Computed values

crystal; symmetry; system; functional; remark; result; experimental value
Ru2Pt2Ni5; No. 12; -; MACE-MPA-0 (machine-learned potential); without LO-TO splitting; highest zone-center phonon 236 cm-1; -
YbGaO3; No. 62; -; MACE-MPA-0 (machine-learned potential); -; lowest optical phonon at the zone centre (negative if imaginary) 54.26 cm⁻¹; -
BiSb3Te6; No. 15; -; DFT (PBEsol); -; "density 7.180 g/cm³; mean distance to the nearest neighbour 3.086 Å"; -
MnNi5Fe2; No. 139; -; PBEsol+DMFT; -; "largest lasting moment of a d shell in the paramagnet 3.374 μB; largest instantaneous moment of a d shell 3.566 μB"; -
PbS2O8; No. 12; -; TASK; -; "onset of strong absorption (10 per μm) 2.262 eV; reflectance at 589 nm 18.78 %; refractive index at 589 nm 2.514; extinction coefficient at 589 nm 0.180; refractive index at 193 nm 1.383; extinction coefficient at 193 nm 0.560"; -
Cs4TaNb3N8; No. 81; -; DFT (PBEsol); -; hole mass (harmonic mean over directions) 0.612 m_e; -
CaNiSi2; No. 63; -; DFT (LDA); -; formation energy -0.7 eV/atom; -
Ga4B3P7; No. 146; -; DFT (PBEsol); -; volume 16 Å³/atom; -
Mg3MnO4; Pmmm; -; DFT (r2SCAN); -; "shear modulus (Hill average) 110.1 GPa; Young's modulus (Hill average) 270.3 GPa; largest spin moment on one atom 4.292 μB; Poisson's ratio (Hill average) 0.228; longitudinal speed of sound in a polycrystal 8.726 km/s; transverse speed of sound in a polycrystal 5.180 km/s"; -
Ga2Al2P3Sb; No. 8; -; DFT (r2SCAN); -; volume 22 Å³/atom; -
chalcopyrite CuAlTe2; -; [001] axis strained uniaxially by -0.75%; DFT (PBEsol); -; electron effective mass 0.10 m_e; -
GeClI; No. 62; -; rev-vdW-DF2; -; volume 30 Å³/atom; -
V4WRu; No. 123; -; MACE-MPA-0 (machine-learned potential); -; bulk modulus 266 GPa; -
Ni; -; [111] axis strained uniaxially by -1.5%; r²SCAN+SOC; -; "density of states within about 0.2 eV of the Fermi level 1.283 states/eV per atom; largest spin moment on one atom 0.731 μB; largest orbital moment on one atom, in size 0.048 μB"; unstrained Ni (Fm-3m): ordered moment = 0.6 μB (for Ni, reduced to saturation at 0 K)
Ti2MoNi; No. 123; constrained to the Ti2MoPd lattice; WC; -; "density of states within about 0.2 eV of the Fermi level 0.978 states/eV per atom; mean Fermi velocity 2.899 10⁵ m/s"; -
Ti5Ta; No. 189; -; mTASK; -; density of states within about 0.2 eV of the Fermi level 1.173 states/eV per atom; -
PbZnTe2; I-42d; -; DFT (PBEsol); -; electron effective mass 0.42 m_e; -
chalcopyrite AgAlS2; No. 122; shear strain of +4.5% between the [110] and [001] directions; DFT (PBEsol); -; "hole mass (harmonic mean over directions) 0.696 m_e; energy relative to the unstrained cell 3.356 meV/atom; shear stress 1.168 GPa"; -
ScCuOTe; No. 166; -; DFT (PBEsol); -; volume 17 Å³/atom; -
LiAgAl2Se4; No. 82; constrained to the LiAgGa2Se4 lattice; DFT (r2SCAN); -; "shear modulus (Hill average) 19.50 GPa; Young's modulus (Hill average) 51.34 GPa; elastic constant C11 64.89 GPa; elastic constant C12 34.45 GPa; elastic constant C13 39.91 GPa"; -
Ca2PdAu3In2; P3m1; at 2 GPa; DFT (r2SCAN); -; volume 21 Å³/atom; -
C9H8INO2S; P-1; at 1.5 GPa; HSE06+D3(BJ); without LO-TO splitting; highest zone-center phonon 3184 cm-1; -
BeCu2PbSe4; Ama2; +3% shear strain between [010] and [001]; DFT (r2SCAN); -; "density of states within about 0.4 eV of the Fermi level 0.406 states/eV per atom; energy relative to the unstrained cell 1.721 meV/atom; shear stress 0.771 GPa"; -
CHN5O3; No. 9; [001] axis strained uniaxially by -0.8%; HSE06+D3; -; "lattice constant a 8.023 Å; lattice constant b 9.173 Å; lattice constant c 6.264 Å; density 1.918 g/cm³; mean distance to the nearest neighbour 1.221 Å; shortest distance from O to its first shell of neighbours 1.013 Å"; CHN5O3 (Cc): a = 7.995, b = 9.14, c = 6.227 Å (single crystal, 173 K, single-crystal X-ray diffraction, on the paper's own axes)
GaAs5Se6Te3; No. 156; +3% (0001) biaxial strain, out-of-plane dimension fixed; HSE06+D3(BJ); -; theoretical smallest direct gap 0.782 eV; -
Pb5Zn2Se2Te5; R3m; on the lattice of Pb5Cd2Se2Te5; DFT (r2SCAN); -; theoretical smallest direct gap 0.795 eV; -
chalcopyrite CdGeAs2; -; -3.6% (100) biaxial strain, out-of-plane dimension fixed; B3LYP; -; theoretical band gap 1.0 eV; unstrained CdGeAs2 (I-42d): band gap = 0.57 eV
MgAg4As2; No. 166; -; PET-OMat-S (machine-learned potential); without LO-TO splitting; highest zone-center phonon 182 cm-1; -
Bi2InO4F; No. 12; +1.6% (001) biaxial strain; HSE06+BSE; -; "reflectance at 589 nm 18.79 %; refractive index at 589 nm 2.530"; -
VHfCN; No. 160; [1-100] axis strained uniaxially by +0.75%; DFT (r2SCAN); -; "lattice constant a 3.113 Å; lattice constant c 15.01 Å; density 10.15 g/cm³; mean distance to the nearest neighbour 2.152 Å; shortest distance from V to its first shell of neighbours 2.105 Å; longest distance from V to its first shell of neighbours 2.192 Å"; -
Cr5Ni; No. 65; -; PET-OMat-S (machine-learned potential); -; "shear modulus (Hill average) 84.04 GPa; Young's modulus (Hill average) 215.4 GPa; Poisson's ratio (Hill average) 0.282; longitudinal speed of sound in a polycrystal 5.998 km/s; transverse speed of sound in a polycrystal 3.307 km/s; elastic Debye temperature 486.4 K"; -
TiSi2-type TiGe2; -; [010] axis strained uniaxially by -3%; DFT (r2SCAN); -; theoretical band gap 0.0 eV; unstrained TiGe2 (Fddd): band gap = 0 eV (metallic, no gap)